Within HISS, Li4SiGeTe6 (space group Pmm2, no. 25) (1 + 1 superlattice) is found to have a theoretical band gap of 1.00 eV. Within HSE06@PBE, ZrSnS4 (space group I-4) is found to have a theoretical band gap of 2.49 eV. Within WC, NbRu2Al (space group P4/mmm, no. 123) is found to have a theoretical band gap of 0.00 eV. Within DFT (PBEsol), TaVCo2Ni2Si6 (space group Pm, no. 6) (1 + 1 superlattice) (remark: doubtful: the gap is so narrow that the bands may be crossed or inverted) is found to have a theoretical band gap of 0.02 eV. ordered Mg0.5Zn0.5O (space group P4/mmm, no. 123) (1 + 1 superlattice) was studied in hybrid DFT (HSE06), where its theoretical band gap equals 3.42 eV. Measurements on Mg0.5Zn0.5O (alloy) find a band gap of 4.5 eV (film). HfNbSeSTe2 (space group P3m1, no. 156) (1 + 1 superlattice) was studied in hybrid DFT (HSE06), where its theoretical band gap equals 0.00 eV. Al2SeSBrCl (space group Pm) (2 + 2 superlattice) was studied in HSE06+D3, where its theoretical band gap equals 3.47 eV. Sr3Pb3N2Bi2 (space group P-3m1, no. 164) (2 + 2 superlattice) was studied in hybrid DFT (HSE06) (remark: doubtful: the gap is so narrow that the bands may be crossed or inverted), where its theoretical band gap equals 0.09 eV. Ni2GaSnAl (space group P2/m) (1 + 1 superlattice) was studied in HSE12s, where its theoretical band gap equals 0.00 eV. TaTi (space group P-6m2, no. 187) (3 + 3 superlattice) was studied in DFT (r2SCAN), where its theoretical band gap equals 0.00 eV. Within rMS-RPBEl, VFePt2 (space group P4/mmm, no. 123) (remark: doubtful) is found to have a theoretical band gap of 0.00 eV. Within M08-SO, MgHgCd2Se4 (space group P222_1, no. 17) (2 + 2 superlattice) is found to have a theoretical band gap of 2.93 eV. Within PBEsol+D3, RbBrCl2 (space group R-3m, no. 166) is found to have a theoretical band gap of 2.23 eV. W2RhCo (space group P4/mmm) was studied in DFT (PBEsol), where its theoretical band gap equals 0.00 eV. Within DFT (PBEsol), MgGeSbAs (space group I2_12_12_1, no. 24) (1 + 1 superlattice) is found to have a theoretical band gap of 0.26 eV. Within PBEsol+DMFT, NbSeS (space group P3m1, no. 156) (2 + 2 superlattice) is found to have a theoretical band gap of 0.00 eV. Within hybrid DFT (HSE06), InSn (space group P4/nmm, no. 129) (4 + 4 superlattice) is found to have a theoretical band gap of 0.00 eV. In the lab, InSn (phase not stated) shows a band gap of 0 eV (a metal, no gap). Within DFT (PBEsol), hexagonal Ni3Sn is found to have a theoretical band gap of 0.00 eV. Measurements on it find a band gap of 0 eV (a metal, no gap). MnCu5 (space group Amm2) was studied in PBEsol+DMFT (remark: not the ground state), where its theoretical band gap equals 0.00 eV. Within M05, Li2Au2SeS (space group C2/m) (2 + 2 superlattice) is found to have a theoretical band gap of 2.86 eV. ordered Sn0.5Ge0.5O2 (space group Cmmm, no. 65) was studied in hybrid DFT (HSE06), where its theoretical band gap equals 3.06 eV. NbNiGe (space group Pnma, no. 62) was studied in MS-PBEl, where its theoretical band gap equals 0.00 eV. Within hybrid DFT (HSE06), ZrSeS (space group R-3m, no. 166) (2 + 2 superlattice) is found to have a theoretical band gap of 1.22 eV. Measurements on ZrSeS (P-3m1) find a band gap of 1.46 eV (single crystal, n-type, approximate). Within hybrid DFT (HSE06), ScTiCuAl3 (space group P-6m2) (2 + 2 superlattice) is found to have a theoretical band gap of 0.00 eV. Within DFT (r2SCAN), MgLuAu2Zn2 (space group P-3m1, no. 164) is found to have a theoretical band gap of 0.00 eV. CaYSeS (space group P4mm, no. 99) (2 + 2 superlattice) was studied in hybrid DFT (HSE06), where its theoretical band gap equals 0.00 eV. Within hybrid DFT (HSE06), Fe6Al2N (space group P4/mmm) is found to have a theoretical band gap of 0.00 eV. Ag2AlGaO4 (space group R-3m, no. 166) (1 + 1 superlattice) was studied in B3PW91, where its theoretical band gap equals 2.76 eV. Sc2AuTl (space group P4/mmm, no. 123) was studied in DFT (PBEsol), where its theoretical band gap equals 0.00 eV. Within HSE03, MnVFeSi (space group F-43m, no. 216) (1 + 1 superlattice) (remark: not the ground state; doubtful) is found to have a theoretical band gap of 0.00 eV. Within mTASK, NbWIr6 (space group P-6m2, no. 187) (1 + 1 superlattice) is found to have a theoretical band gap of 0.00 eV. Within TM, Hf2Sc2IrNi2Zn (space group R-3m, no. 166) (2 + 2 superlattice) is found to have a theoretical band gap of 0.00 eV.